First-principles data

## trigonal Ga6Al2TeSe7 (P3m1, #156), external pressure of 8 GPa
PBE+D3(BJ) results
volume: 22 Å³ per atom

## ferroselite (FeSe2), biaxially strained by +2% in the (010) plane
GGA-PBE results
largest Se–ligand distance in the first coordination shell: 2.636 angstrom
lattice strain perpendicular to the (010) planes: -0.572 %

## cubic indium nitride InN (F-43m, #216)
DFT-LDA results
empirically estimated Vickers hardness: 8.350 GPa
longitudinal wave velocity of the polycrystalline aggregate: 5.582 km/s
transverse elastic wave velocity in the polycrystal: 2.811 km/s
Debye temperature from elastic constants: 378.2 K
experiment: InN (wurtzite, P63mc): Knoop hardness 1140 kgf/mm², Debye temperature 660 K (calorimetric, calorimetry)

## cubic Nb3Ga intermetallic (Pm-3m, #221)
r²SCAN results
calculated bandgap: 0.0 eV
experiment: Nb3Ga (Pm-3n): band gap 0 eV (a metal, no gap)